Simulation summary

## Co3PtSi8 [No. 221]
PET-OMat-S (machine-learned potential) results
volume per atom: 13.7 Å³/atom

## ZnSe [P63mc]
DFT-PBEsol results
volume per atom: 22.4 Å³/atom
experiment: ZnSe (F-43m): volume = 22.76 Å³/atom (diffraction)

## FH3K4 [No. 139], at 3 GPa
DFT-PBEsol results
volume per atom: 18.4 Å³/atom

## AsGaInP [No. 115]
DFT-PBEsol results
volume per atom: 23.9 Å³/atom

## BeSe3TeZn3 [No. 156]
PET-MAD-S 1.6 (machine-learned potential) results
volume per atom: 22.8 Å³/atom

## Bi2Sn2Te5 [No. 8]
DFT-PBEsol results
volume per atom: 33.6 Å³/atom

## rock-salt GeS [Fm-3m]
MACE-MPA-0 (machine-learned potential) results
volume per atom: 20.3 Å³/atom
experiment: GeS (Pnma): volume = 20.48 Å³/atom (diffraction)

## SSb4SeTe4 [No. 10]
MACE-MPA-0+D3(BJ) (machine-learned potential) results
volume per atom: 29.5 Å³/atom

## AgPtTaZn [No. 119]
DFT-PBEsol results
volume per atom: 15.6 Å³/atom

## Hg5SSeTe3 [R3m], -2% uniaxial strain along [0001]
SOGGA results
volume per atom: 30.9 Å³/atom

## In2Ni3W [No. 123]
DFT-PBEsol results
volume per atom: 14.2 Å³/atom

## A15 SbV3 [No. 223]
HISS results
volume per atom: 14.3 Å³/atom
experiment: volume = 14.71 Å³/atom (diffraction)

## CGePb2 [No. 115]
SG4 results
volume per atom: 24.4 Å³/atom

## defect chalcopyrite cadmium gallium telluride [No. 82]
PET-OMat-S (machine-learned potential) results
volume per atom: 33.8 Å³/atom
experiment: volume = 31.32 Å³/atom (diffraction)

## Al3Cu [No. 15]
DFT-HSE06 results
volume per atom: 15.1 Å³/atom

## Ca2AuGa3 [Cm], -2.4% uniaxial strain along [001]
MACE-MPA-0 (machine-learned potential) results
volume per atom: 21.6 Å³/atom